Simulation summary

formula, symmetry, functional, volume per atom [Å³/atom], measured
Cd4As2I3, "Pa-3, cubic", AM05, 30.9, volume 30.46 Å³/atom (diffraction)
Ga4Bi2O9, "Pbam, orthorhombic", revTPSS, 13.2, "volume 11.97 Å³/atom (293 K, diffraction)"
LiNaHSiB3O8, "P21/c, monoclinic", vdW-DF-cx, 10.0, "volume 9.90 Å³/atom (298 K, diffraction)"
Cd4As2Br3, Pa-3, vdW-DF2, 32.3, "volume 27.95 Å³/atom (150 K, diffraction)"
scheelite WSrO4, "I41/a, tetragonal", PBE0, 14.8, -
Eu2O6S, "C2/c, monoclinic", AM05, 12.4, volume 12.36 Å³/atom (diffraction)
K3Ta2AsSe11, Cc, revPBE, 33.3, volume 27.78 Å³/atom (diffraction)
AgCs2SbCl6 double perovskite, "Fm-3m, cubic", SCAN, 30.4, "volume 30.32 Å³/atom (213 K, diffraction)"
HoRh, Pm-3m, "PET-OMat (a learned potential that was trained on PBE), at its own relaxed structure and not DFT's", 19.8, volume 19.44 Å³/atom (diffraction)
HgF, "I4/mmm, tetragonal", OFR2, 18.2, volume 18.25 Å³/atom (diffraction)
KLuW2O8, C2/c, DFT (PBEsol), 12.8, "volume 12.78 Å³/atom (293 K, diffraction)"
BaNd2ZnO5, I4/mcm, r2SCAN0, 14.5, volume 14.72 Å³/atom (diffraction)